DFT-PBEsol predicts that a (110)-oriented surface of V2RuFe (No. 123) (4.1 Å film) (remark: doubtful) has a surface energy σ of 2.62 J/m2.
LDA+U gives Fe_Mn in MnSiO4 (No. 65) (1 in 6) a total magnetic moment per cell of 1.004 μB and a maximum site-projected spin moment of 3.534 μB.
DFT-PBEsol gives V_Ti× (next to 4 Ge and 6 Si) in TiGeSi (No. 22) (36-atom cell, from the pure elements) a defect formation enthalpy ΔH_f of 3.66 eV.
PET-OMat-S (machine-learned potential) predicts that BaZn2As2 (No. 62) has a heat of formation of -0.67 eV per atom.
SCAN gives Ag substituting for Pt in SrPdPtAs2 (Cmme) (1 in 6) a density of electronic states g(E) within roughly 0.4 eV on either side of the Fermi level of 0.435 states/eV per atom.
PET-OMat-S (machine-learned potential) gives Ti_In (site 3 of 3) in In3GaP4 (No. 1) (1 in 12) a ΔE_sub of -0.38 eV.
As measured, FeAl (Pm-3m) has an ordered moment of 0 μB (for Fe). DFT-PBE gives B2 FeAl a density of electronic states g(E) within roughly 0.2 eV on either side of the Fermi level of 1.116 states/eV per atom, an average electron speed at the Fermi level of 3.041 10⁵ m/s, a spin polarization near E_F of -77.22 % and a maximum site-projected spin moment of 0.748 μB.
DFT-PBE gives Al10Ga2C3 (C2) a density of electronic states g(E) within roughly 0.4 eV on either side of the Fermi level of 0.193 states/eV per atom.
DFT-r2SCAN gives Sn substituting for Ge in Ti3VSi2Ge2 (Pmmm) (1 in 8) a density of electronic states g(E) within roughly 0.4 eV on either side of the Fermi level of 0.602 states/eV per atom.
DFT-PBEsol predicts that the (010) surface of PtNiGeSi (Pmc21) (5.9 Å film) has a theoretical bandgap of 0.00 eV.
DFT-PBEsol gives a (110)-oriented surface of ScVGe4 (No. 22) (4.3 Å film) a work function φ of 4.16 eV.
DFT-PBE predicts that V_Hf× in HfZr (No. 187) (36-atom cell) has a density of electronic states g(E) within roughly 0.4 eV on either side of the Fermi level of 1.050 states/eV per atom.